{"compound": "LaNiAgSi2 (1 0 0) surface", "space_group": "P4/nmm", "system": "4.2 Å slab", "method": "HISS", "calculated band gap [eV]": 0.00}
{"compound": "BaRh4Sn6", "space_group": "I-42m", "method": "r²SCAN", "calculated band gap [eV]": 0.00}
{"compound": "Cd2SSe", "space_group": "Pmmn", "system": "(100) surface, 7.8 Å film", "method": "r²SCAN", "calculated band gap [eV]": 0.56}
{"compound": "AgCd2GaS4 (1 0 0) surface", "space_group": "I-42m", "system": "5.7 Å slab", "method": "GGA-PBEsol", "calculated band gap [eV]": 1.55, "experimental value": "bulk AgCd2GaS4 (Pmn21): band gap 2.15 eV (300 K)"}
{"compound": "La2InGe (0 1 0) surface", "space_group": "Amm2", "system": "9.2 Å slab", "method": "r²SCAN", "calculated band gap [eV]": 0.00}
{"compound": "Zr4SnC2Sb", "space_group": "Amm2", "method": "GGA-PBEsol", "calculated band gap [eV]": 0.00}
{"compound": "TiCrMnAl (1 1 0) surface", "space_group": "F-43m", "system": "8.4 Å slab", "method": "PBEsol+DMFT", "calculated band gap [eV]": 0.00}
{"compound": "Ti3Pd3Ge2Si", "system": "(10-10) film, about 11 Å thick (on the ordered crystal's own axes), with Pt for the outermost Ge", "method": "HSE", "calculated band gap [eV]": 0.00}
{"compound": "Ni4Zn3Ge", "space_group": "I4/mmm", "method": "HISS", "calculated band gap [eV]": 0.00}
{"compound": "Sr2PdCuAs2", "space_group": "P-6m2", "system": "(11-20) surface, 4.2 Å film", "method": "HSEsol", "calculated band gap [eV]": 0.00}
{"compound": "CuAl5 (1 0 1) surface", "space_group": "P4/mmm", "system": "10.9 Å slab", "method": "r²SCAN", "calculated band gap [eV]": 0.00}
{"compound": "Hf2Zr7 (10-10) surface", "space_group": "P-62m", "system": "14.9 Å slab", "method": "WC", "calculated band gap [eV]": 0.00}
{"compound": "NdScO4", "space_group": "Cm", "method": "HSE", "calculated band gap [eV]": 4.67}
{"compound": "WS3", "space_group": "P6/mmm", "method": "HSEsol", "calculated band gap [eV]": 0.00}
{"compound": "HfZrBiSb (11-20) surface", "space_group": "P-3m1", "system": "6.2 Å slab", "method": "r²SCAN", "calculated band gap [eV]": 0.00}
{"compound": "RhCu4Ag4", "space_group": "I4/mmm", "method": "DFT-LDA", "calculated band gap [eV]": 0.00}